{"formula": "BaO3Ti", "sg": "#38", "case": "sheared by +3% between the [010] and [100] axes", "xc": "r2SCAN", "computed smallest direct gap [eV]": 3.030, "observed": "unstrained BaO3Ti (tetragonal, P4mm): smallest direct gap 3.13 eV (single crystal, 298 K, from k^2 extrapolation, optical absorption edge)"}
{"formula": "CrRh4NiGa2", "sg": "P4/mmm", "xc": "PBEsol", "density of states within about 0.2 eV of the Fermi level [states/eV per atom]": 1.041, "spin polarisation near the Fermi level [%]": -17.76, "largest spin moment on one atom [μB]": 2.268}
{"formula": "OPU", "sg": "#129", "xc": "r2SCAN", "remark": "doubtful", "elastic constant C13 [GPa]": 68.85, "elastic constant C33 [GPa]": 281.4, "elastic constant C44 [GPa]": 94.56, "Poisson's ratio (Hill average)": 0.241, "longitudinal speed of sound in a polycrystal [km/s]": 4.756, "transverse speed of sound in a polycrystal [km/s]": 2.778}
{"formula": "BiOF", "sg": "R-3m", "case": "+1.5% shear strain between [1-100] and [0001]", "xc": "HSE06+D3", "mean distance to the nearest neighbour [Å]": 2.302, "shortest distance from F to its first shell of neighbours [Å]": 2.485, "longest distance from F to its first shell of neighbours [Å]": 3.006}
{"formula": "Ag3PS4", "sg": "#121", "case": "-1% biaxial strain parallel to (001)", "xc": "evGW@r²SCAN", "computed band gap [eV]": 2.41, "observed": "unstrained Ag3PS4 (Pmn21): band gap 2.43 eV (powder, diffuse reflectance)"}
{"formula": "CoNb2Ni3", "sg": "#166", "xc": "r2SCAN", "density [g/cm³]": 9.224, "mean distance to the nearest neighbour [Å]": 2.505, "lattice constant a [Å]": 4.732, "lattice constant c [Å]": 11.72, "mean distance from the Ni site to its 6 nearest neighbours [Å]": 2.372}
{"formula": "MgZn3C4N8", "sg": "R-3m", "xc": "HSE06", "computed band gap [eV]": 3.40}
{"formula": "cubic perovskite Cl3KMn", "case": "under 4 GPa pressure", "xc": "PBEsol+SOC", "largest spin moment on one atom [μB]": 4.243, "largest orbital moment on one atom, in size [μB]": 0.005, "observed": "Cl3KMn (α, Pnma) at ambient pressure: ordered moment 4.6 μB (for Mn)"}
{"formula": "O7Si2Ti2", "sg": "#12", "xc": "r2SCAN", "net magnetic moment [μB per atom]": 0.18}
{"formula": "BiPSiZn", "sg": "#9", "xc": "r2SCAN", "bulk modulus [GPa]": 66}
{"formula": "CCoHo", "sg": "#131", "xc": "rMS-RPBEl", "density of states within about 0.2 eV of the Fermi level [states/eV per atom]": 1.760, "spin polarisation near the Fermi level [%]": -82.24, "largest spin moment on one atom [μB]": 3.675}
{"formula": "Al5Cr", "sg": "#189", "xc": "r2SCAN", "volume [Å³ per atom]": 14.7}